| Crystal | Symmetry | Case | experimental value | Functional | Remark | Result |
|---|---|---|---|---|---|---|
| tetraindium tritelluride (In4Te3) | R-3m | - | In4Te3 (Pnnm): formation enthalpy = -235.5 kJ/mol, or -0.3487 eV/atom (powder, 298.15 K, bomb calorimetry of the reaction with Te to InTe) | rVV10 | - | formation energy -0.3 eV per atom |
| beryllium telluride (BeTe) | F-43m | - | band gap = 2.8 eV (indirect) | AM05 | - | calculated band gap 2.0 eV |
| indium nitride (InN) | - | - | C12 = 104 GPa (298 K); InN (P63mc): C11 = 225 GPa (film, grazing-incidence inelastic x-ray scattering), C13 = 108 GPa (film, grazing-incidence inelastic x-ray scattering), C33 = 265 GPa (film, grazing-incidence inelastic x-ray scattering) | PBE+D3(BJ) | doubtful | shear modulus (Hill average) 51.06 GPa; Young's modulus (Hill average) 135.2 GPa; elastic constant C11 203.3 GPa; elastic constant C12 101.9 GPa; elastic constant C13 82.91 GPa; elastic constant C33 211.9 GPa |
| NaLaHf2O6 | Amm2 | - | - | DFT-PBEsol | - | volume 13 Å³ per atom |
| HfWO4 | I-4m2 | - | - | DFT-PBE | - | formation energy -2.5 eV per atom |
| cinnabar-type cadmium telluride | - | - | CdTe (4-coordinated): bulk modulus = 42 GPa | LDA+SOC | - | bulk modulus 50 GPa |
| thortveitite-type magnesium pyroarsenate | - | +1% uniaxial strain along [100] | - | WC | - | calculated band gap 2.8 eV |
| ordered Ta0.25Nb0.75S2 | P-6m2 | - | - | GFN1-xTB (tight binding) | - | volume 16 Å³ per atom |
| CaF2-type PtGa2 | - | -0.8% biaxial strain in the (001) plane | - | DFT-PBE | - | density 10.27 g/cm³; mean distance to the nearest neighbour 2.600 Å; shortest distance from Pt to its first shell of neighbours 2.600 Å; longest distance from Pt to its first shell of neighbours 2.600 Å; strain normal to the (001) plane 1.298 % |
| Sr3Hf2SnO9 | P-3m1 | -0.8% biaxial strain in the (0001) plane | - | PET-OMAD-S (machine-learned potential) | - | energy relative to the unstrained cell 1.591 meV/atom; mean in-plane stress, positive in tension -2.348 GPa |
| calcium titanate (CaTiO3) | P4mm | - | CaTiO3 (Pnma): volume = 11.17 Å³/atom (298 K, diffraction) | rigid-ion Morse (force field) | doubtful | volume 11 Å³ per atom |
| ScPb2SbO6 | P4/mmm | - | - | DFT-r2SCAN | - | mean electron effective mass 0.30 electron masses |
| cubic tungsten trioxide | - | - | - | rSCAN | without LO-TO splitting | highest zone-center phonon frequency 588 cm⁻¹ |
| In3GaN4 | Pm | - | - | DFT-PBEsol | - | lowest optical phonon at the zone centre (negative if imaginary) 84.13 cm⁻¹ |
| AlNbAs2Cl2 | P2/m | - | - | PBE+D3(BJ) | - | volume 20 Å³ per atom |
| rutile hafnium oxide | - | - | HfO2 (phase not stated): Poisson's ratio = 0.2 | MACE-MPA-0 (machine-learned potential) | - | elastic constant C44 108.3 GPa; Poisson's ratio (Hill average) 0.289 |
| ordered Ge0.375Si0.625 | Cmm2 | at 4 GPa | - | DFT-HSE06 | - | calculated smallest direct gap 0.905 eV |
| V6As5P | P-62m | at 6 GPa | - | SevenNet-0 (machine-learned potential) | - | volume 14 Å³ per atom |
| manganese telluride (MnTe) | P6_3/mmc | - | volume = 25.25 Å³/atom (diffraction) | DFT-PBEsol | - | volume 21 Å³ per atom |
| TiSi5C5Sn | P3m1 | - | - | rev-vdW-DF2 | - | density of states within about 0.4 eV of the Fermi level 0.225 states/eV per atom; spin polarisation near the Fermi level 8.79 %; largest spin moment on one atom 0.154 μB |
| ScSbSe2Te2 | P-6m2 | - | - | rev-vdW-DF2 | - | formation energy -0.6 eV per atom |
| AuCu6 | R-3m | - | - | PET-OMat-S (machine-learned potential) | - | formation energy 0.1 eV per atom |
| ordered Mg0.5Zn0.5O | P3m1 | - | - | DFT-PBE | - | volume 12 Å³ per atom |
| Hf3SiO8 | Immm | -1.5% biaxial strain in the (100) plane | - | DFT-PBEsol | - | mean electron effective mass 0.86 electron masses |